Calculated properties

When Ag2In2SeS3 in C2 (+1% biaxial strain in the (001) plane) is calculated with SevenNet-l3i5 (machine-learned potential) (remark: without LO-TO splitting), the highest phonon wavenumber at q = 0 (without LO–TO splitting) is 284 cm^-1. We ran r²SCAN on NbNiTi$_2$ in Cmmm and found that its near-Fermi-level density of states (DOS, window half-width ≈ 0.4 eV) is 1.103 states/eV per atom and its maximum zone-centre phonon frequency ω$_{max}$ of the modelled cell is 272.6 cm^-1. We ran PET-OMat-S (machine-learned potential) on Cd$_3$MgSeTe$_3$ in R3m and found that its elastic tensor component C$_{44}$ is 11.89 GPa, its ν (Hill average) is 0.332, its longitudinal sound velocity v$_l$ (polycrystalline) is 3.286 km/s, its S-wave velocity of the polycrystalline material is 1.647 km/s and its elastic Debye temperature θ$_D$ is 169.8 K. We ran r²SCANh on CdO$_2$Zn in Pmc2$_1$ and found that its theoretical E$_g$^dir is 1.247 eV. We ran AM05+SOC on Pt2Al3 in I4/mmm (on the lattice of Co2Al3) and found that its near-Fermi-level density of states (DOS, window half-width ≈ 0.2 eV) is 0.210 states/eV per atom. We ran r²SCAN+D3(BJ) on Ag$_2$MgS$_4$Si in I$\bar{4}$2m (P = 4 GPa) and found that its theoretical E$_g$^dir is 2.292 eV. When CdSiO3 in Ibam (on the lattice of ZnSiO3) is calculated with RS-DDH, the theoretical E$_g$^dir is 5.673 eV. Measurements on unstrained CdSiO3 (P21/c) find a band gap of 5.1 eV (powder, 10 K, synchrotron UV-VUV luminescence excitation edge). We ran GGA-PBEsol on O$_4$ScV in Cmcm and found that its frequency of the lowest Γ-point optical mode (negative values denote imaginary frequencies) is 131.2 cm^-1, its mean high-frequency relative permittivity is 4.482 and its n$_∞$ (orientational average) is 2.117. When Ba$_2$La$_4$O$_7$S in R3m is calculated with BLYP, the volume is 22.7 A^3/atom. We ran GGA-PBEsol on CdHgMg$_2$Se$_4$ in Pm (fixed Mg$_2$CdHgTe$_4$ cell) (remark: without LO-TO splitting) and found that its highest phonon wavenumber at q = 0 (without LO–TO splitting) is 268 cm^-1. We ran ωB97X on Mg$_2$O$_3$Zn in P4/nmm (+1.5% strain applied along the [100] axis) and found that its theoretical E$_g$^dir is 9.961 eV. We ran GGA-PBEsol on Mo$_3$Ni in Pm$\bar{3}$n and found that its density is 10.21 g/cm^3, its nearest-neighbor distance averaged over all atoms is 2.486 Å, its lattice parameter a is 4.830 Å and its average distance from Mo to its 14 nearest neighbors is 2.807 Å.